Computed values

With DFT-HSE06, we obtain for LiBiOSe (space group No. 129) ((001) biaxial strain, ε = -0.75%) a calculated minimum direct energy gap of 2.196 eV.
Calculations on Sr2HfS4 (space group No. 55) with DFT-HSE06 yield a calculated VBM–CBM gap of 2.42 eV.
Calculations on CdRhNiIn (space group F-43m) with r2SCAN+rVV10 yield a DOS within ~0.2 eV of E_F of 0.583 states/eV per atom and an average v_F of 4.704 10⁵ m/s.
In experiments on unstrained ZnTe (P63mc), the volume is 27.59 Å³/atom (diffraction). Calculations on hexagonal zinc telluride (space group No. 186) (+3% [0001] uniaxial strain) with DFT-r2SCAN yield a mean atomic volume of 29.1 Å^3/atom.
With DFT-PBEsol, we obtain for SrPtCu (space group No. 187) an orientationally averaged ρλ figure of merit of 16.29 10⁻¹⁶ Ω m², a resistivity–mean free path product in the basal plane of 12.72 10⁻¹⁶ Ω m², a (ρλ)_c of 37.09 10⁻¹⁶ Ω m², a Poisson's ratio (Hill) of 0.320, a polycrystalline longitudinal sound velocity of 3.604 km/s and a v_t (polycrystal) of 1.852 km/s.
With DFT-HSE06, we obtain for GaWCN (space group No. 156) (at the lattice parameters of AlWCN) a DOS within ~0.2 eV of E_F of 0.189 states/eV per atom and an average v_F of 5.749 10⁵ m/s.
With LDA (VWN), we obtain for Ti5Pt3 (space group No. 115) a calculated VBM–CBM gap of 0.00 eV.
With DFT-r2SCAN, we obtain for YLuNbAsO8 (space group No. 119) an orientationally averaged effective hole mass (harmonic average) of 7.715 m₀.
When SiO2 (P41212) is measured, the highest zone-centre phonon is 1196 cm⁻¹ (powder, infrared spectroscopy). With DFT-PBEsol, we obtain for alpha-cristobalite SiO2 (space group P41212) (remark: without LO-TO splitting) a highest Γ-point phonon frequency of 1177 cm-1.
With WC, we obtain for Sc4PSe3 (space group No. 221) (+2% (111) biaxial strain, out-of-plane dimension fixed) a DOS within ~0.2 eV of E_F of 0.499 states/eV per atom, an energy relative to the unstrained structure of 9.622 meV per atom and an average in-plane stress (tensile positive) of 3.951 GPa.
In the lab, GaSb (F-43m) shows a bulk modulus of 56 GPa (zincblende). Calculations on cubic gallium(III) antimonide with PET-OMAD-S (machine-learned potential) yield a bulk modulus of 48 GPa.
With SevenNet-0+D3(BJ) (machine-learned potential), we obtain for Ga4TeSe2S (space group No. 8) a formation energy of -0.53 eV/atom.
Calculations on LaLiOSe (space group No. 129) with SevenNet-l3i5 (machine-learned potential) (remark: without LO-TO splitting) yield a highest Γ-point phonon frequency of 472 cm-1.
Calculations on Mg3Nb2O8 (space group No. 12) (-4.5% [001] uniaxial strain) with HISS yield a lowest zone-center optical phonon frequency (negative if imaginary) of 127.1 cm-1.
Calculations on ScTiAu2 (space group Pmma) with DFT-PBEsol yield a mean atomic volume of 17.7 Å^3/atom.
With DFT-HSE06, we obtain for ordered Ba0.5Sr0.5 (space group No. 221) a DOS within ~0.2 eV of E_F of 1.225 states/eV per atom and an average v_F of 2.813 10⁵ m/s.
With DFT-HSE06, we obtain for LiPd2In (space group Fm-3m) a DOS within ~0.2 eV of E_F of 0.358 states/eV per atom and an average v_F of 8.897 10⁵ m/s.
With rVV10, we obtain for SbTe2 (space group No. 12) a formation energy of -0.05 eV/atom.
Calculations on NaAg3TiS4 (space group No. 215) with DFT-r2SCAN (remark: doubtful: two programs disagree under PBEsol) yield a mean atomic volume of 24.2 Å^3/atom.
With WC, we obtain for Sr4ZnAl (space group No. 123) (remark: doubtful) a DOS within ~0.2 eV of E_F of 0.788 states/eV per atom.
Calculations on Mn2CoZn (space group No. 99) (under 10 GPa) with DFT-r2SCAN (remark: without LO-TO splitting) yield a highest Γ-point phonon frequency of 306 cm-1.
Calculations on K2MgGeSe4 (space group No. 121) with SevenNet-0 (machine-learned potential) yield a bulk modulus of 18 GPa.
Calculations on NbSiC2 (space group No. 160) with DFT-HSE06 (remark: doubtful: it includes the strain energy of another functional's geometry) yield a formation energy of 0.10 eV/atom.
With DFT-r2SCAN, we obtain for NbW3Ti2C3 (space group No. 156) a calculated VBM–CBM gap of 0.00 eV.
With DFT-r2SCAN, we obtain for AgIn2PSe2 (space group No. 119) ((001) biaxial strain, ε = +1%) (remark: without LO-TO splitting) a highest Γ-point phonon frequency of 307 cm-1.
With DFT-PBEsol, we obtain for HfGa2 (space group Cmcm) (remark: without LO-TO splitting) a highest Γ-point phonon frequency of 228 cm-1.
Calculations on LaYV2O8 (space group I-4m2) (at 12 GPa) with DFT-HSE06 yield a calculated VBM–CBM gap of 4.62 eV.
With AK13, we obtain for Lu2YBiO6 (space group No. 146) (at the lattice parameters of Lu2BiSbO6) a calculated minimum direct energy gap of 4.567 eV.
With DFT-r2SCAN, we obtain for YPd (space group No. 63) (+2.4% strain along the [010] axis, no transverse cell relaxation) a DOS within ~0.2 eV of E_F of 0.675 states/eV per atom, an average v_F of 4.863 10⁵ m/s, an energy relative to the unstrained structure of 5.280 meV per atom and an applied uniaxial stress (σ > 0 for tension) of 2.924 GPa.
With rVV10, we obtain for H3OI (space group No. 160) (at the lattice parameters of H3OBr) (remark: doubtful: it relaxed to a cell whose proportions differ from the given one's by over 8%) a lowest zone-center optical phonon frequency (negative if imaginary) of 194.4 cm-1.
With vdW-DF-C09, we obtain for NbIrLi (space group No. 189) a calculated VBM–CBM gap of 0.00 eV.
Calculations on MgNiO2 (space group No. 47) (-3% [001] uniaxial strain) with PBEsol+U yield a maximum atom-resolved spin moment of 1.708 μ_B.